Relaxed structures from a DFT study of vanadium (V, which isn't a vacancy) on Ti's site in TiO2 (P42/mnm)

They can include metastable forms and reference structures, such as a clean host or a free molecule. Learned potentials proposed many of the starting structures, and made any amorphous part.

A periodic cell (O52Ti25V, charge -3), relaxed in HSE06 with forces of up to 0.21 eV/Å left:
78
Lattice="9.1927 0 -2.9531 0 4.5963 -8.8593 4.5963 9.1927 0" pbc="T T T"
Ti 11.483 11.486 -10.354
O 8.268 5.505 -10.284
Ti 6.897 6.892 -10.306
O 10.083 8.312 -10.346
O 8.3 10.104 -10.349
O 10.068 12.89 -10.337
Ti 9.169 4.601 -8.911
O 1.405 6.003 -8.873
O 5.95 5.98 -8.926
O 10.579 5.992 -8.926
O 3.191 7.79 -8.88
O 7.801 7.836 -8.936
Ti 9.158 9.196 -8.859
O 5.984 10.598 -8.864
O 10.589 10.611 -8.854
O 7.763 12.381 -8.856
O 12.377 12.393 -8.853
Ti 4.616 4.615 -8.846
Ti 4.596 9.198 -8.848
O 5.482 3.705 -7.393
O 3.704 5.483 -7.38
O 8.318 5.498 -7.372
Ti 2.259 6.886 -7.375
Ti 6.883 6.906 -7.377
Ti 11.475 6.891 -7.378
O 5.474 8.32 -7.387
O 10.036 8.332 -7.381
O 3.689 10.103 -7.387
O 8.271 10.089 -7.381
O 12.868 10.082 -7.395
Ti 6.853 11.513 -7.379
Ti 11.483 11.486 -7.387
O 0.9 3.669 -7.327
Ti 9.198 4.604 -5.951
O 3.193 7.8 -5.963
O 3.187 3.174 -5.908
O 7.778 3.206 -5.917
Ti 4.581 4.594 -5.872
Ti 4.56 9.164 -5.877
Ti 9.177 9.187 -5.93
O 5.992 10.588 -5.887
O 10.581 10.617 -5.914
O 5.967 5.961 -5.833
O 10.571 5.994 -5.838
O 7.805 7.826 -5.815
Ti 6.882 6.881 -4.473
O 12.872 10.12 -4.486
Ti 2.288 2.279 -4.421
Ti 6.899 2.286 -4.422
O 0.909 3.71 -4.413
O 5.482 3.681 -4.419
O 10.077 3.691 -4.421
O 3.71 5.445 -4.422
O 8.289 5.482 -4.424
Ti 11.495 6.909 -4.441
O 5.458 8.288 -4.442
O 10.085 8.322 -4.421
O 8.294 10.108 -4.411
O 1.392 1.405 -2.961
O 5.998 1.401 -2.965
O 7.787 3.194 -2.965
Ti 9.179 4.597 -2.974
Ti 9.184 9.193 -2.961
V 13.779 9.192 -2.953
O 3.184 3.188 -2.95
Ti 4.602 4.608 -2.948
O 5.994 5.989 -2.943
O 10.586 6.001 -2.935
O 3.19 7.801 -2.894
O 7.786 7.791 -2.948
O 12.371 7.792 -2.932
Ti 4.587 9.188 -2.893
O 3.68 0.884 -1.485
Ti 2.304 2.309 -1.464
O 5.477 3.705 -1.468
O 3.697 5.494 -1.472
Ti 6.894 6.917 -1.486
O 5.511 8.289 -1.526

A periodic cell (O52Ti25V, charge -3), relaxed in DD-RSH-CAM with forces of up to 0.15 eV/Å left:
78
Lattice="9.1927 0 -2.9531 0 4.5963 -8.8593 4.5963 9.1927 0" pbc="T T T"
V 9.186 4.6 -11.803
Ti 11.508 11.512 -10.377
O 8.288 5.52 -10.261
Ti 6.936 6.871 -10.32
O 10.08 8.294 -10.329
O 8.296 10.084 -10.337
O 10.052 12.893 -10.337
O 5.945 5.981 -8.951
Ti 9.155 4.572 -8.87
O 1.417 6.022 -8.864
O 10.599 6.009 -8.878
O 3.193 7.799 -8.863
O 7.793 7.835 -8.946
Ti 4.59 9.19 -8.862
Ti 9.139 9.2 -8.858
O 5.983 10.607 -8.852
O 7.751 12.382 -8.854
Ti 4.617 4.642 -8.841
O 10.581 10.603 -8.825
O 12.369 12.395 -8.843
O 5.474 3.724 -7.387
O 3.708 5.494 -7.378
O 8.3 5.463 -7.376
Ti 2.263 6.923 -7.367
Ti 6.887 6.888 -7.378
Ti 11.466 6.878 -7.36
O 5.464 8.321 -7.386
O 10.051 8.29 -7.379
O 3.694 10.096 -7.382
O 8.28 10.067 -7.379
O 12.891 10.108 -7.407
Ti 11.46 11.442 -7.392
Ti 6.853 11.541 -7.392
O 0.916 3.683 -7.307
O 10.559 5.966 -6.002
O 3.187 3.174 -5.898
O 7.763 3.195 -5.904
Ti 4.604 4.604 -5.884
Ti 9.2 4.591 -5.922
O 3.185 7.796 -5.93
Ti 4.593 9.193 -5.91
Ti 9.158 9.183 -5.909
O 6.001 10.588 -5.893
O 10.575 10.603 -5.924
O 5.965 5.963 -5.805
O 7.812 7.814 -5.811
Ti 6.876 6.906 -4.455
O 5.487 8.313 -4.454
O 12.861 10.1 -4.5
Ti 2.296 2.293 -4.425
Ti 6.931 2.293 -4.434
O 0.884 3.68 -4.423
O 5.461 3.691 -4.421
O 10.082 3.71 -4.427
O 3.684 5.474 -4.427
O 8.314 5.489 -4.423
Ti 11.485 6.901 -4.431
O 10.072 8.325 -4.422
O 8.296 10.098 -4.417
O 3.211 7.822 -3.061
O 1.406 1.415 -2.95
O 5.998 1.389 -2.964
O 3.183 3.194 -2.951
O 7.774 3.173 -2.975
Ti 9.214 4.647 -2.959
Ti 4.598 4.583 -2.937
O 5.994 5.991 -2.942
O 10.56 5.969 -2.864
O 7.781 7.782 -2.937
Ti 4.552 9.168 -2.934
Ti 9.219 9.207 -2.949
O 12.387 7.816 -2.85
O 3.68 0.893 -1.485
Ti 2.283 2.273 -1.462
O 5.471 3.713 -1.477
O 3.709 5.481 -1.48
Ti 6.863 6.939 -1.499
O 5.487 8.277 -1.541
